First-principles data

Crystal, Symmetry, Theory, Volume [Å³/atom], observed
2H-WS2, #194, r2SCAN+rVV10, 18.1, volume = 17.68 Å³/atom (diffraction)
TaCo2Sb2 (tantalum cobalt antimonide), #164, PET-OMat-S (machine-learned potential), 21.5, -
Cu2ZnAl2Se5 (copper zinc aluminum selenide), #8, DFT-r2SCAN, 21.9, -
CsI (cesium iodide), #194, DFT-r2SCAN, 73.8, CsI (Pm-3m): volume = 47.62 Å³/atom (diffraction)